- CrMoC2 [R-3m], biaxially strained by +2% in the (0001) plane: rSCAN magnetic moment per atom 0.5 μB/atom
- Co9PtNi2 [P4/mmm]: PBEsol magnetic moment per atom 1.3 μB/atom
- Sc11IrCo3 [Fm-3m]: PBE magnetic moment per atom 0.0 μB/atom
- nickel phosphorus triselenide (NiPSe3) [R3], biaxially strained by -1.5% in the (0001) plane: LDA magnetic moment per atom 0.0 μB/atom
- Sr2RuNbO6 [I4/m], biaxially strained by +1.5% in the (001) plane, cell otherwise fixed: HSE06 magnetic moment per atom 0.1 μB/atom
- PbCo2CO [Fmmm], fixed BaCo2CO cell: RPBE magnetic moment per atom 0.1 μB/atom
- MnCrGaO4 [Imma]: r²SCAN magnetic moment per atom 1.1 μB/atom
- Na2MgMn3O8 [R-3m]: PBE magnetic moment per atom 0.6 μB/atom
- AuFeOS [Cmme], fixed AuFeOSe cell: r²SCAN magnetic moment per atom 0.0 μB/atom
- Co3Pt2Cu3Al8 [Pmm2]: PBEsol magnetic moment per atom 0.1 μB/atom
- Ti2TaVS8 [Cmm2], biaxially strained by +1.5% in the (100) plane: r²SCAN magnetic moment per atom 0.2 μB/atom
- H4NiO2Cl2 [C2/m]: HSEsol magnetic moment per atom 0.2 μB/atom
- chromium disulfide (CrS2) [Fd-3m], ferromagnetic configuration: PBEsol magnetic moment per atom 0.7 μB/atom
- TiPtAl2 [Fm-3m], -1% uniaxial deformation along [110]: PBE magnetic moment per atom 0.5 μB/atom
- ScCo4Si [P-6m2], +1.2% biaxial strain in the (0001) plane: PBE magnetic moment per atom 0.7 μB/atom
- TiLaO3 [R-3]: PBE magnetic moment per atom 0.2 μB/atom [lab value: TiLaO3 (phase not stated): saturation moment per atom 0.0014 μB (4.2 K, weak ferromagnet)]
- iron monoaluminide (FeAl) [Pm-3m], biaxially strained by -0.8% in the (001) plane: PBE magnetic moment per atom 0.4 μB/atom
- PbCaRu2O6 [I-42m]: HSE06 magnetic moment per atom 0.4 μB/atom
- iron palladium (FePd) [Pm-3m]: WC (remark: not the ground state) magnetic moment per atom 1.7 μB/atom [lab value: Fe0.5Pd0.5 (alloy, Fm-3m): saturation moment per atom 1.586 μB]
- MoFe2Al [Fm-3m]: LDA magnetic moment per atom 0.2 μB/atom
- LaVO3 [Pm-3m]: HSE06 (remark: doubtful) magnetic moment per atom 0.4 μB/atom
- MnGeP3 [Pnma]: PBE magnetic moment per atom 0.0 μB/atom
- Pt3Co2Ni [Cmmm]: revPBE magnetic moment per atom 0.9 μB/atom
- HfCrC2 [P4/mmm]: PBEsol (remark: not the ground state) magnetic moment per atom 0.4 μB/atom